Computed values

CdSn2ZnO4 in Imm2 was studied in GGA-PBE, where its atomic volume equals 19 A^3/atom.
AlBNAs in P3m1 was studied in LAK, where its atomic volume equals 13 A^3/atom.
Within PET-OMat-S (machine-learned potential), Co3NiSi8 in R-3m (+1% biaxial strain in the (10-10) plane) is found to have an atomic volume of 13 A^3/atom.
KNb₂O₆Sc in P4/mmm was studied in r2SCAN meta-GGA, where its atomic volume equals 13 A^3/atom.
Within RPBE, Ta3SbO10 in Pmm2 is found to have an atomic volume of 15 A^3/atom.
CrMo₃N₄ in P3̄m1 was studied in PET-OMat-S (machine-learned potential), where its atomic volume equals 10 A^3/atom.
Within PET-OMat-S (machine-learned potential), Co₃NiRu in I4mm is found to have an atomic volume of 12 A^3/atom.
In experiments on InVO4 (Cmcm), the volume is 13.53 Å³/atom (diffraction). wolframite-type InVO4 in P2/c was studied in PET-MAD-S 1.6 (machine-learned potential), where its atomic volume equals 11 A^3/atom.
Within GGA-PBEsol, C₂N₂Ti₃V in Cm (-3.6% (001) biaxial strain) is found to have an atomic volume of 9 A^3/atom.
Within GGA-PBE, Ti3Sn3S2O2 in C2 is found to have an atomic volume of 18 A^3/atom.
In experiments on unstrained Te (P3121), the volume is 33.94 Å³/atom (diffraction). Within DFT-LDA, trigonal Te in P3₂21 (under uniaxial strain of -1.5% in the [11̄00] direction) is found to have an atomic volume of 32 A^3/atom.
AlO₆Sc₃ in R3 (under uniaxial strain of -3% in the [0001] direction) was studied in rigid-ion Morse (force field), where its atomic volume equals 11 A^3/atom.
Ba₂O₆RuSn in P4/mmm (-0.5% (001) biaxial strain) was studied in GGA-PBEsol, where its atomic volume equals 13 A^3/atom.
CuIn₂Sn in P3m1 was studied in SevenNet-l3i5 (machine-learned potential) (remark: doubtful: it relaxed to a cell whose proportions differ from the given one's by over 8%), where its atomic volume equals 24 A^3/atom.
Measurements on RuS2 (Pa-3) find a volume of 14.72 Å³/atom (diffraction). Within PET-OMat-S (machine-learned potential), pyrite-type RuS₂ is found to have an atomic volume of 15 A^3/atom.
Within GGA-PBEsol, AsIn₂N in P4̄m2 is found to have an atomic volume of 21 A^3/atom.